DFT results

formula & symmetry & system & functional & remark & result & experiment \\
\hline
URhIn & P-62m & (10-10) surface, 12.3 Å film & HSE & - & mean density of states in a window of roughly ±0.2 eV centred on EF 0.533 states/eV per atom; spin polarization near the Fermi level -0.67 %; largest on-site spin moment 2.210 μB & - \\
LaYAgCu & F-43m & (110) surface plane, 12.7 Å thick & WC & doubtful: it includes the strain energy of another functional's geometry & surface formation energy 0.97 J/m² & - \\
Pr2Ag2O5 & C2/m & - & SevenNet-0 (machine-learned potential) & - & ΔEf -1.87 eV/atom & - \\
K2NbRuO6 & Fm-3m & neutral oxygen monovacancy (V_{O}), 30-atom cell, chemical potentials of the pure elements & HSE & doubtful: it includes the strain energy of another functional's geometry & E_form 1.83 eV & - \\
Ba3Ti2MnO9 & P-3m1 & neutral oxygen monovacancy (V_{O}) (next to 2 Ti), 45-atom simulation cell & vdW-DF2 & - & calculated widest gap in the density of states around EF 0.878 eV; calculated HOMO-LUMO gap 0.000 eV & - \\
ordered W0.8Mo0.2Si2 & C2/m & - & PBEsol+DMFT & - & calculated band-gap energy 0.00 eV & - \\
MnNi5Zn6 & Immm & (001) surface plane, 11.3 Å thick & HSE & doubtful: it includes the strain energy of another functional's geometry & surface formation energy 1.57 J/m² & - \\
Co4Al3SiGe4 & I-42m & - & r²SCAN & - & ΔEf -0.18 eV/atom & - \\
Sr3Ga2As4 & C2/c & Y substituting for Sr (6-fold site), 1 in 12 & PET-MAD-S 1.6+D3(BJ) (machine-learned potential) & - & substitution energy E_sub -0.22 eV & - \\
Zr2AgIn & I4/mmm & - & r2SCAN+SOC & - & mean density of states in a window of roughly ±0.4 eV centred on EF 0.908 states/eV per atom & - \\
In6N3PAs2 & P31m & - & HSE & - & mean density of states in a window of roughly ±0.4 eV centred on EF 0.099 states/eV per atom & - \\
PuMn2Si2 & I4/mmm & (100) surface plane, 7.6 Å thick & GGA-PBEsol & - & work function Φ 3.93 eV & - \\
Zr2S & P-3m1 & tellurium substitutional on sulfur (Te_{S}), sublattice concentration 1/9 & r2SCAN-L & - & mean density of states in a window of roughly ±0.4 eV centred on EF 0.482 states/eV per atom & - \\
InZnVF6 & P312 & (11-20) surface, 10.7 Å film & GGA-PBEsol & - & electron affinity χ 4.56 eV & - \\
W2ZrMoS8 & Pmm2 & - & r2SCAN+rVV10 & - & a 3.251 Å; b-axis length 12.34 Å; c lattice constant 5.695 Å; crystal density 5.898 g cm⁻³; average distance from each atom to its closest neighbor 2.429 Å; mean bond length at the Zr site for 6-fold coordination 2.522 Å & - \\
silver tetrabromomercurate (Ag2HgBr4) & I-42m & (101) surface plane, 16.1 Å thick & r2SCAN+SOC & doubtful: it includes the strain energy of another functional's geometry & surface formation energy 0.10 J/m² & - \\
La3Pt2Cu2Ge4 & Immm & - & EV93 & - & mean density of states in a window of roughly ±0.4 eV centred on EF 0.629 states/eV per atom & - \\
LiSr3Ru2O9 & P-3 & tungsten substitutional on strontium (W_{Sr}) (site 1 of 2), sublattice concentration 1/9 & vdW-DF2 & doubtful: it includes the strain energy of another functional's geometry & substitution energy E_sub 4.15 eV & - \\
cubic Y2O3 & Ia-3 & Cd substituting for Y (site 1 of 2), 1 in 16 & r²SCAN & - & calculated widest gap in the density of states around EF 4.048 eV; calculated HOMO-LUMO gap 0.000 eV & undoped Y2O3 (cubic, Ia-3): band gap = 5.6 eV \\
chalcopyrite cadmium tin phosphide & I-42d & - & B3LYP & - & calculated widest gap in the density of states around EF 1.111 eV; calculated HOMO-LUMO gap 1.111 eV & band gap = 1.16 eV (chalcopyrite) \\
PbVAsO6 & P312 & neutral vanadium self-interstitial, 27-atom cell, chemical potentials of the pure elements & AM05 & doubtful: it includes the strain energy of another functional's geometry & E_form -1.54 eV & - \\
ErCrO4 & I41/a & - & GGA-PBEsol & - & a 4.982 Å; c lattice constant 11.17 Å; crystal density 6.788 g cm⁻³; average distance from each atom to its closest neighbor 1.800 Å; shortest interatomic contact 1.690 Å & - \\
Li2HOCl & P4mm & 2D form, 5 monolayers & DFT-LDA & - & cleavage energy Ecl 2.13 J/m² & - \\
AuN2Se & P-1 & - & PET-OMat-S+D3(BJ) (machine-learned potential) & doubtful: it relaxed to a cell whose proportions differ from the given one's by over 8% & V/N 23.8 A^3/atom & - \\
LaPt2Ge & Pnma & - & PET-OMAD-S (machine-learned potential) & - & ΔEf -1.00 eV/atom & - \\
lanthanum scandate (LaScO3) & R-3 & - & HSE & - & calculated band-gap energy 5.56 eV & LaScO3 (Pnma): band gap = 6.0 eV (onset of optical conductivity) \\
Sc2AsSe & R-3m & - & HSE & - & mean density of states in a window of roughly ±0.4 eV centred on EF 0.333 states/eV per atom & - \\
ordered Hg0.5Zn0.5Se & I-42d & (110) surface plane, 4.2 Å thick & HLE16 & - & electron affinity χ 4.78 eV & - \\
ZrFeCo4 & F-43m & platinum substitutional on iron (Pt_{Fe}), sublattice concentration 1/4 & r²SCAN & - & substitution energy E_sub -1.22 eV & - \\
TaIr & Pmma & cadmium substitutional on iridium (Cd_{Ir}) (site 2 of 2), sublattice concentration 1/12 & SCAN+rVV10 & - & mean density of states in a window of roughly ±0.4 eV centred on EF 0.714 states/eV per atom & - \\
Ga2Al5As2Sb5 & R3m & neutral aluminum antisite on the antimony site (Al_{Sb}) (site 2 of 5), 42-atom simulation cell & HISS & doubtful: the moment doesn't fit the electron count, so bands are partly filled on this k-mesh & total magnetic moment per cell 1 μB; largest on-site spin moment 0.163 μB & - \\
SrFe2O6 & P-31m & - & r2SCAN0 & - & largest on-site spin moment 3.034 μB & - \\